Computed values

crystal; space group; system; functional; remark; result; experiment
Cs3InAs2; Ibam; -; HSE06 with spin-orbit coupling; -; calculated band gap 1.16 eV; -
Na4MnO4; P-1; (011) surface plane; r2SCAN meta-GGA; on (011), next to Na and O; "barrier to splitting adsorbed H2 in r2SCAN 0.27 eV; barrier to splitting gaseous H2 in r2SCAN 0.139 eV; energy of H2's fragments side by side in r2SCAN 0.05 eV; transition-state energy for splitting H2 in r2SCAN 0.14 eV"; -
MnAl2Si; P42nm; (100) surface plane, no spin; r2SCAN meta-GGA; -; surface energy 1.80 J/m²; -
Ga2GeTe; I-42d; carriers: electrons; HSE06 hybrid DFT; -; least vertical distance from the electrons' band to the next, near its edge, in HSE06, up to 5 eV 0.47 eV; -
Sc5TaC4; C2/m; -; r2SCAN meta-GGA; -; formation energy -0.68 eV per atom; -
La3Pd4; R-3; (10-10) surface plane; GGA-PBEsol; -; surface energy 0.99 J/m²; -
zinc-blende GeSi; -; -; r2SCAN meta-GGA; -; calculated band gap 0.78 eV; Si0.5Ge0.5 (alloy, amorphous): optical gap 1.45 eV (film, hydrogenated a-Si,Ge:H, about 50 at.% Ge, glow discharge, Tauc plot)
ZnTa2O6 (zinc tantalate); P42/mnm; -; r2SCAN meta-GGA; -; volume 11.5 Å³ per atom; ZnTa2O6 (Pbcn): volume 11.32 Å³/atom (diffraction)
Cu2O; Pn-3m; -; HSE06 hybrid DFT; -; "bulk modulus in HSE06 113 GPa; shear modulus in HSE06 11 GPa; Young's modulus in HSE06 33 GPa"; bulk modulus 110 GPa (cuprite, low-temperature limit), shear modulus 10.35 GPa (Cu2O type, Hill average from single-crystal elastic constants, ultrasonic pulse), Young's modulus 30.12 GPa (cuprite, 293 K)
NiGe(BO3)2; R-3; -; r²SCAN+U; -; "free energy of adsorbed OH 2.24 eV; overpotential of oxygen evolution 1.01 V; free energy of the step from OH to O 2.09 eV; distance from 1.6 eV of the free energy of the step from OH to O 0.49 eV"; -
SrCaLaBiO6; Pc; -; HSE06 hybrid DFT; -; magnetic moment 0.00 μB per atom; -
MgZnSeS; P3m1; substitutional P on the S site; r²SCAN, against HSE06's band edges; -; "defect's donor level, below the conduction-band bottom 2.56 eV; defect's acceptor level, above the valence-band top 0.95 eV; defect's deepest level, from the nearer band edge 0.95 eV"; -
CoSn-type PtTl; -; face: (1 1 0); RPBE; on (11−20); "potential of zero charge in RPBE -1.13 V; double layer's capacitance in RPBE 17.8 μF/cm²"; -
Sc31ZrAg32; Im-3m; -; GGA-PBEsol; -; bulk modulus 93 GPa; -
hexagonal InGaO3; P63/mmc; -; r²SCAN+rVV10; -; "electrons' distance to the next band at their edge 2.37 eV; holes' least distance to the next band, among the states near their edge 0.01 eV; hole mass in the lightest direction 1.51 mₑ; hole mass in the heaviest direction 4.09 mₑ; distance from the holes' edge to the other spin's 0.00 eV; holes' distance to the next band at their edge 0.29 eV"; -
Li3Ni4Sn2; P-3m1; -; r2SCAN meta-GGA; -; energy of the cheapest swap of two unlike atoms 0.09 eV; -